crystal  symmetry  case  theory  remark  computed band gap [eV]  lab value
pyrochlore lanthanum stannate  -  -  HSE  -  4.4  band gap 4.5 eV (pyrochlore)
LiBO2  Pbcm  -  HSE  -  7.8  LiBO2 (P21/c): optical gap 7.56 eV (vacuum-UV transmission cutoff)
Cs2Cd7SnSe10  C2/c  -  r2SCAN+rVV10  -  1.3  -
baddeleyite-type niobium oxynitride  -  -  r²SCAN  -  2.0  NbON (P21/c): optical gap 2.1 eV (at an unstated temperature, on a film)
Zr2Se5S  Pm  start: r²SCAN  GW (G₀W₀@r2SCAN)  -  1.5  -
pyrite-type platinum diphosphide  Pa-3, cubic  -  HSE  -  1.7  -
Cs₄GaAlBi₄  P2₁/m, monoclinic  -  DD-r2SCANH with spin-orbit coupling  -  1.5  -
Cs₂CdSiSe₄  Pca2₁, orthorhombic  -  r2SCAN+rVV10  -  2.4  -
α-PbO2-type germanium oxide  -  -  GGA-PBEsol  -  1.9  GeO2 (rutile, P42/mnm): band gap 4.6 eV
La₃TaO₇  Pnma, orthorhombic  -  r²SCAN  -  4.0  La3TaO7 (orthorhombic weberite, Cmcm): band gap 4.6 eV
LiBe₂BO₄  Pmn2₁, orthorhombic  -  HSE  -  9.7  -
SnTe  P63mc  -  HSE  without spin-orbit coupling  0.1  SnTe (Fm-3m): band gap 0.18 eV
MgSnTe₂  P6₃mc, hexagonal  -  HSE  -  0.6  -
W₂ReC₃  P-6m2, hexagonal  -  r²SCAN  -  0.0  -
zinc-blende BeS  F-43m  -  HSE  -  4.1  band gap 5.5 eV
MgCdSi2AsP3  P1  -  r²SCAN  -  1.7  -
Rb₃Bi₂SbF₁₂  Pna2₁, orthorhombic  -  HSE  -  5.8  -
MgOs₂O₆  C2/m, monoclinic  -  HSE  -  2.0  -
Ta₂O₃Cl₃  Pmmm, orthorhombic  -  HSE  -  1.7  -
Zr₄Zn₂O  C2/m, monoclinic  -  r²SCAN  -  0.0  -
Mn₃Ta₂O₈  I4₁/a, tetragonal  -  HSE  -  3.7  -
bismuth arsenide  Pnma, orthorhombic  -  r2SCAN+rVV10  -  0.0  -
AuAlSnTe4  C2  -  HSE06+D3  -  0.6  -
Zn₂NOF₅  P31m, trigonal  -  HSE06+D3  -  3.4  -